{"formula": "In2CdGeSe4", "sg": "I-42m, tetragonal", "xc": "hybrid DFT (HSE06)", "mean atomic volume [A^3/atom]": 28}
{"formula": "VRhAs", "sg": "Pnma, orthorhombic", "case": "(100) surface, 6.0 Å thick film", "xc": "DFT (r2SCAN)", "remark": "doubtful: this method may have relaxed the cell to another structure than the given one", "E_surf [J/m^2]": 1.4}
{"formula": "YAgSe2", "sg": "P2/m, monoclinic", "xc": "DFT (r2SCAN)", "conduction-band effective mass [m_0]": 0.57}
{"formula": "HfTiSnSe3S3", "sg": "Cm, monoclinic", "xc": "HSE06+D3", "ρ_calc [g cm⁻³]": 5.280, "average nearest-neighbor distance ⟨dNN⟩ [Å]": 2.514, "lattice constant a [Å]": 13.92, "unit-cell edge length b [Å]": 3.622, "length of lattice vector c [Å]": 8.872, "conventional unit cell angle β [deg]": 107.5}
{"formula": "4H-germanium", "case": "(10-11) surface, 10.9 Å film with H-terminated surfaces", "xc": "hybrid DFT (HSE06)", "ionization potential [eV]": 4.8}
{"formula": "Y6AuAg5", "sg": "P2/m, monoclinic", "xc": "DFT (PBEsol)", "remark": "doubtful: it relaxed to a cell whose proportions differ from the given one's by over 8%", "wavenumber of the lowest-lying optical phonon at the Brillouin zone centre (negative if imaginary) [1/cm]": 35.51}
{"formula": "CaCuPtGe2", "sg": "I-4m2", "case": "Hf substituting for Ca, 1 in 5", "xc": "DFT (r2SCAN)", "electronic density of states near the Fermi level (within about 0.4 eV) [states/eV per atom]": 0.405}
{"formula": "C2A (Ca2Al2O5)", "sg": "Ima2, orthorhombic", "case": "Pd-on-Ca substitution, 25% Pd doping", "xc": "r²SCAN+SOC", "total spin moment per cell [μB]": 1.988, "max. atomic spin moment ms [μB]": 1.320, "largest magnitude of the atomic orbital moment μL [μB]": 0.153}
{"formula": "LaYPS", "sg": "R3m, rhombohedral", "case": "(11-20) surface, 10.1 Å thick film", "xc": "hybrid DFT (HSE06)", "remark": "doubtful: it includes the strain energy of another functional's geometry", "E_surf [J/m^2]": 1.2}
{"formula": "orthorhombic SrCuO2", "case": "Nb-on-Cu substitution, 1 in every 8 substituted", "xc": "AM05", "electronic density of states near the Fermi level (within about 0.4 eV) [states/eV per atom]": 0.263}
{"formula": "CaAl4", "sg": "I4/mmm, tetragonal", "case": "(100) surface, 10.7 Å thick film", "xc": "DFT (r2SCAN)", "vacuum work function [eV]": 3.9}
{"formula": "Nb5Te4", "sg": "I4/m, tetragonal", "xc": "DFT (PBEsol)", "mean atomic volume [A^3/atom]": 21, "experiment": "volume 21.63 Å³/atom (diffraction)"}
{"formula": "MnFe3Co2", "sg": "Cmmm, orthorhombic", "xc": "DFT (PBEsol)", "remark": "without LO-TO splitting", "ω_max(Γ) [1/cm]": 312}
{"formula": "Cr2TiHf2N5", "sg": "R-3m, rhombohedral", "case": "neutral Hf antisite on the Ti site, 40-atom supercell", "xc": "hybrid DFT (HSE06)", "total spin moment per cell [μB]": 22.45, "max. atomic spin moment ms [μB]": 2.555}
{"formula": "La2Ni3Si2", "case": "(001)-oriented film, thickness: approx. 12 Å, indexing: ordered cell", "xc": "hybrid DFT (HSE06)", "electronic density of states near the Fermi level (within about 0.2 eV) [states/eV per atom]": 0.469}
{"formula": "SrMgBiI", "sg": "R-3m", "case": "sheet, 2 layers", "xc": "SCAN", "conduction band minimum below the vacuum level [eV]": 3.6}